DFT results

Crystal, Space group, Case, Method, Calculated smallest direct gap [eV], experiment
GeSi2N4, #160, -, HSE06@PBE, 3.970, -
ordered AlP0.6As0.4, #160, -, PBE+D3(BJ), 2.315, -
Ga3NPAs, #44, -, HSE06 hybrid DFT, 0.518, -
HgSiN2, #33, at 2.5 GPa, HSE06@PBE, 2.085, -
GeSi5, C2/m, -, DFT (PBE), 0.441, -
B-niobia, -, -, r2SCAN meta-GGA, 3.175, "Nb2O5 (orthorhombic, Pbam): band gap = 3.5 eV"
nitratine (nitrate of soda), -, "-3% biaxial strain in the (0001) plane, other dimensions held", DFT (PBE), 3.317, -
Bi2Sb2Te3Se3, -, "2D slab, +0.8% biaxial strain in its plane", HSE06@PBE, 1.113, -
W2Se3Te, P3m1, -, DFT-LDA, 1.214, -
RbNaH2O2, #6, -1% uniaxial strain along [001], r2SCAN meta-GGA, 3.171, -
SnPbSSe, #6, -1.5% uniaxial strain along [010], GW (G0W0 from PBEsol), 1.018, -
ordered InP0.75As0.25, #8, +1% biaxial strain in the (001) plane, HSE06@PBE, 0.883, -
ordered Ga0.5Al1.5O3, #146, -2.4% biaxial strain in the (0001) plane, HSE06@PBE, 6.743, "Ga0.5Al1.5O3 (alloy, R-3c): band gap = 7.88 eV (film, XPS energy-loss onset)"
SnGeSi4O12, #5, at 4 GPa, HSE06@PBE, 5.854, -
ordered Ga0.75Al0.25As, #6, +1% biaxial strain in the (001) plane, HSE06@PBE, 1.355, "Ga0.75Al0.25As (alloy, F-43m): band gap = 1.81 eV (film, 300 K, direct, reflectivity)"
RbAgCl2, #164, -, rSCAN, 3.088, -